CuHgAs in P6$_{3}$mc was studied in DFT-r2SCAN, where its density equals 8.691 g/cm³, its mean distance to the nearest neighbour equals 2.484 Å, its lattice constant a equals 4.176 Å, its lattice constant c equals 8.579 Å and its mean distance from the Hg site to its 7 nearest neighbours equals 2.830 Å.

Pt$_{5}$ZnSe in P4/mmm was studied in DFT-r2SCAN, where its density equals 16.56 g/cm³, its mean distance to the nearest neighbour equals 2.650 Å, its lattice constant a equals 3.921 Å, its lattice constant c equals 7.306 Å and its mean distance from the Pt site to its first shell of neighbours equals 2.738 Å.

Ag$_{3}$Cl$_{2}$At in Imm2 was studied in DFT-r2SCAN, where its density equals 5.605 g/cm³, its mean distance to the nearest neighbour equals 2.650 Å, its lattice constant a equals 4.607 Å, its lattice constant b equals 13.68 Å, its lattice constant c equals 5.685 Å and its mean distance from the Ag site to its first shell of neighbours equals 2.609 Å.

SrAgNiZn in R3m was studied in DFT-r2SCAN, where its density equals 6.023 g/cm³, its mean distance to the nearest neighbour equals 2.653 Å, its lattice constant a equals 4.390 Å, its lattice constant c equals 15.83 Å and its mean distance from the Ag site to its 6 nearest neighbours equals 2.565 Å.

Within DFT-r2SCAN, B$_{3}$AlSb$_{4}$ in Pm is found to have a density of 5.457 g/cm³, a mean distance to the nearest neighbour of 2.330 Å, a lattice constant a of 6.416 Å, a lattice constant b of 3.839 Å, a lattice constant c of 6.752 Å and a β of the conventional cell of 90.04 °.

MgLaAlPb$_{2}$ in P3m1 was studied in DFT-PBEsol, where its density equals 7.035 g/cm³, its mean distance to the nearest neighbour equals 2.940 Å, its lattice constant a equals 4.697 Å, its lattice constant c equals 7.469 Å and its mean distance from the La site to its 6 nearest neighbours equals 3.260 Å.

CuHg$_{2}$AlSe$_{3}$S in Cm was studied in DFT-r2SCAN, where its density equals 6.466 g/cm³, its mean distance to the nearest neighbour equals 2.409 Å, its lattice constant a equals 8.111 Å, its lattice constant b equals 8.167 Å, its lattice constant c equals 7.145 Å and its β of the conventional cell equals 124.4 °.

Ta3NbAsBi3 in Cm, no. 8 was studied in DFT-r2SCAN, where its density equals 12.90 g/cm³, its mean distance to the nearest neighbour equals 2.698 Å, its lattice constant a equals 12.95 Å, its lattice constant b equals 3.683 Å, its lattice constant c equals 7.537 Å and its β of the conventional cell equals 106.7 °.

Within DFT-r2SCAN, NbRuNiAl in P4mm is found to have a density of 8.342 g/cm³, a mean distance to the nearest neighbour of 2.574 Å, a lattice constant a of 2.985 Å, a lattice constant c of 6.247 Å and a mean distance from the Nb site to its 14 nearest neighbours of 2.840 Å.

CuPt$_{3}$ in P4/mmm was studied in DFT-r2SCAN, where its density equals 18.73 g/cm³, its mean distance to the nearest neighbour equals 2.668 Å, its lattice constant a equals 2.747 Å, its lattice constant c equals 7.622 Å and its mean distance from the Cu site to its 12 nearest neighbours equals 2.677 Å.

AgTlSe in Pnma was studied in DFT-r2SCAN, where its density equals 8.742 g/cm³, its mean distance to the nearest neighbour equals 2.863 Å, its lattice constant a equals 8.427 Å, its lattice constant b equals 4.669 Å, its lattice constant c equals 7.555 Å and its mean distance from the Se site to its 4 nearest neighbours equals 2.778 Å. Measurements on AgTlSe (Pnma) find a density of 8.93 g/cm³ (TiNiSi type, X-ray diffraction) and a = 7.476, b = 4.638, c = 8.69 Å (on the paper's own axes).

Within DFT-r2SCAN, Hg$_{4}$BiSb$_{7}$ in P3m1 is found to have a density of 8.524 g/cm³, a mean distance to the nearest neighbour of 3.018 Å, a lattice constant a of 8.590 Å, a lattice constant c of 5.681 Å, a mean distance from Sb to its 6 nearest neighbours of 3.076 Å and a mean distance from Bi to its 6 nearest neighbours of 3.141 Å.

CaSnO$_{3}$ in Cmcm was studied in DFT-r2SCAN, where its density equals 5.602 g/cm³, its mean distance to the nearest neighbour equals 2.130 Å, its lattice constant a equals 3.131 Å, its lattice constant b equals 10.38 Å, its lattice constant c equals 7.547 Å and its shortest distance from Sn to another atom equals 2.053 Å. Experimentally, CaSnO3 (perovskite type, Pnma) has a density of 5.572 g/cm³ (X-ray cell volume).

Within DFT-r2SCAN, CaY$_{2}$S$_{3}$O in Cm is found to have a density of 3.420 g/cm³, a mean distance to the nearest neighbour of 2.482 Å, a lattice constant a of 13.19 Å, a lattice constant b of 3.863 Å, a lattice constant c of 6.580 Å and a β of the conventional cell of 107.1 °.

Within DFT-r2SCAN, CsLiZnS$_{2}$ in C2/c is found to have a density of 3.814 g/cm³, a mean distance to the nearest neighbour of 2.613 Å, a lattice constant a of 7.342 Å, a lattice constant b of 11.65 Å, a lattice constant c of 6.366 Å and a β of the conventional cell of 120.5 °.

Within DFT-r2SCAN, ordered Ga$_{0.2}$Al$_{0.8}$Sb in I-4m2 is found to have a density of 4.437 g/cm³, a mean distance to the nearest neighbour of 2.673 Å, a lattice constant a of 4.375 Å, a lattice constant c of 30.75 Å and a mean distance from the Sb site to its 4 nearest neighbours of 2.674 Å.

Within DFT-r2SCAN, ZrSn$_{3}$S$_{6}$Se$_{2}$ in R-3m is found to have a density of 4.462 g/cm³, a mean distance to the nearest neighbour of 2.609 Å, a lattice constant a of 7.537 Å, a lattice constant c of 18.10 Å and a mean distance from the Zr site to its 6 nearest neighbours of 2.596 Å.

GeSnSSe in R-3m was studied in DFT-r2SCAN, where its density equals 5.382 g/cm³, its mean distance to the nearest neighbour equals 2.816 Å, its lattice constant a equals 4.036 Å, its lattice constant c equals 39.68 Å and its mean distance from the Ge site to its 6 nearest neighbours equals 2.794 Å.

Within DFT-HSE06, NaAlS$_{2}$ in P-4m2 is found to have a density of 2.079 g/cm³, a mean distance to the nearest neighbour of 2.386 Å, a lattice constant a of 3.724 Å, a lattice constant c of 6.573 Å and a mean distance from the Na site to its 4 nearest neighbours of 2.716 Å.

Within DFT-r2SCAN, Ta$_{4}$GaSiN$_{2}$ in P-6m2 is found to have a density of 13.15 g/cm³, a mean distance to the nearest neighbour of 2.329 Å, a lattice constant a of 2.982 Å, a lattice constant c of 13.94 Å and a mean distance from the Ta site to its 3 nearest neighbours of 2.197 Å.

Within DFT-r2SCAN, TaTi$_{2}$MoCo$_{2}$ in Fmm2 is found to have a density of 9.397 g/cm³, a mean distance to the nearest neighbour of 2.517 Å, a lattice constant a of 4.947 Å, a lattice constant b of 8.554 Å, a lattice constant c of 8.193 Å and a mean distance from the Ti site to its 15 nearest neighbours of 2.911 Å.

Mg$_{4}$Rh$_{4}$PbSi$_{3}$ in I4mm was studied in DFT-r2SCAN, where its density equals 6.393 g/cm³, its mean distance to the nearest neighbour equals 2.578 Å, its lattice constant a equals 5.758 Å, its lattice constant c equals 12.54 Å and its mean distance from the Mg site to its first shell of neighbours equals 2.884 Å.

Within DFT-r2SCAN, Re2CoGa in F-43m is found to have a density of 15.17 g/cm³, a mean distance to the nearest neighbour of 2.611 Å, a lattice constant a of 6.031 Å and a mean distance from the Re site to its 8 nearest neighbours of 2.611 Å.

MoAu$_{3}$ in Pmmn was studied in DFT-PBEsol, where its density equals 17.23 g/cm³, its mean distance to the nearest neighbour equals 2.777 Å, its lattice constant a equals 4.652 Å, its lattice constant b equals 5.927 Å, its lattice constant c equals 4.803 Å and its mean distance from the Mo site to its 12 nearest neighbours equals 2.856 Å.